With rVV10, we obtain for C10H12N4O5Te in P1 (remark: without LO-TO splitting) a highest optical phonon frequency at Γ of 3487 1/cm. With r²SCAN, we obtain for monoclinic Sc₂In₃N₅ in C2/m (uniaxially strained by +2% along [001]) a harmonic mean of the directional hole effective masses of 0.469 m_e, an E_strain of 5.033 meV atom⁻¹ and a uniaxial tensile stress (negative in compression) of 6.897 GPa. Calculations on rhombohedral lanthanum iron oxide (uniaxially strained by +1% along [112̄0]) with HSE yield a largest local spin magnetic moment μ_spin of 4.063 μ_B. Measurements on unstrained LaFeO3 (Pnma) find an ordered moment of 4.65 μB (for Fe, 43 K, neutron powder diffraction). Calculations on tetragonal Ru₅VNb₄ in P4/mmm with GGA-PBEsol yield a mean atomic volume of 15 A^3/atom. With r²SCAN, we obtain for cubic BiAgRb₂F₆ in Fm3̄m (lattice parameters set to Rb₂AgYF₆ values) a theoretical energy gap of 2.7 eV. Calculations on cubic In₃S₄ in Fd3̄m (biaxial ε_∥ = +1%, (001) plane) with GGA-PBEsol yield a mean density of states in a window of roughly ±0.4 eV centred on E_F of 0.328 states/eV per atom and a mean in-plane stress σ_∥ (positive = tensile) of 0.451 GPa. Calculations on rhombohedral Bi₃Se₄ in R3̄m (biaxial ε_∥ = -2%, (0001) plane) with TPSS yield a mean density of states in a window of roughly ±0.2 eV centred on E_F of 0.387 states/eV per atom. Calculations on cubic Cu₃ZrS₄ in P4̄3m with TM yield a mean density of states in a window of roughly ±0.2 eV centred on E_F of 1.044 states/eV per atom. With r2SCAN+D3(BJ), we obtain for monoclinic PtTaS₂Se₂ in P2/m a mean density of states in a window of roughly ±0.2 eV centred on E_F of 0.509 states/eV per atom. Calculations on tetragonal Pd₄RhSc₅ in P4/mmm (biaxial ε_∥ = +2%, (100) plane) with r²SCAN yield a mean density of states in a window of roughly ±0.2 eV centred on E_F of 0.593 states/eV per atom and a mean in-plane stress σ_∥ (positive = tensile) of 3.717 GPa. With r2SCAN+D3(BJ), we obtain for triclinic InSeCl₇ in P1 a ρ_calc of 2.900 g/cm3, a mean nearest-neighbour (NN) spacing of 2.277 Å, a lattice constant a of 6.397 Å, a lattice parameter b of 8.302 Å, a c-axis lattice parameter of 9.874 Å and a mean bond length between the In site and its 4 nearest neighbours of 2.376 Å. With HSE06+D3, we obtain for orthorhombic C₂Cl₄N₃P in Cmcm (at 1 GPa) a theoretical energy gap of 4.8 eV.